Al2W2Ti (P4/mbm, No. 127) by SevenNet-l3i5 (machine-learned potential) (remark: doubtful: it relaxed to a cell whose proportions differ from the given one's by over 8%) → volume per atom 16 Å^3/atom
CaWO4 (I41/a), +1.5% uniaxial strain along [001] by r2SCAN → volume per atom 13 Å^3/atom; vs expt.: unstrained CaWO4 (I41/a): volume 13.04 Å³/atom (298 K, diffraction)